Computed values

monoclinic BaCoCrF7 (C2/c) by PBE+U -> volume 14.3 Å³/atom
Al2SiO5 (Pnnm) by PET-OMat-S (machine-learned potential) -> volume 11.0 Å³/atom; vs experiment: volume 10.71 Å³/atom (295 K, diffraction)
trigonal SrZnTe2 (P3m1), pressure: 0.5 GPa by PET-OMAD-S (machine-learned potential) -> volume 36.6 Å³/atom
tetragonal LaAlO3 (I4/mcm), uniaxial strain ∥ [001]: +1% by RPBE -> volume 11.4 Å³/atom; vs experiment: unstrained LaAlO3 (Pm-3m): volume 11.11 Å³/atom (diffraction)
monoclinic TaNb2VO10 (Pm) by PET-MAD-S 1.6 (machine-learned potential) -> volume 13.5 Å³/atom
cubic MnCr2O4 (F-43m) by PET-OMat-S (machine-learned potential) -> volume 11.4 Å³/atom; vs experiment: MnCr2O4 (Fd-3m): volume 10.72 Å³/atom (diffraction)
orthorhombic InAlAsSb (Pmm2) by PBE -> volume 29.9 Å³/atom
cubic GeS (F-43m) by PBE -> volume 28.3 Å³/atom; vs experiment: GeS (Pnma): volume 20.48 Å³/atom (diffraction)
rhombohedral Si2C3 (R3m), pressure: 3 GPa by PBEsol -> volume 9.2 Å³/atom
rhombohedral ordered In0.75Ga0.25P (R3m), uniaxial strain ∥ [0001]: +2% by GFN1-xTB (tight binding) -> volume 25.5 Å³/atom
trigonal GaInAl2O6 (P-3m1) by MACE-MPA-0 (machine-learned potential) -> volume 10.5 Å³/atom
PbSi4C7 (P-6), at 1 GPa by PBE+D3(BJ) -> volume 13.1 Å³/atom
monoclinic K2SnBr6 (P21/c) by PBEsol -> volume 32.5 Å³/atom
monoclinic InGaAlAs3 (Cm) by PET-OMAD-S (machine-learned potential) -> volume 24.5 Å³/atom
cubic Zr4CN3 (Pm-3m) by r2SCAN -> volume 12.3 Å³/atom
GaAl2As3 (P3m1) by r2SCAN -> volume 22.9 Å³/atom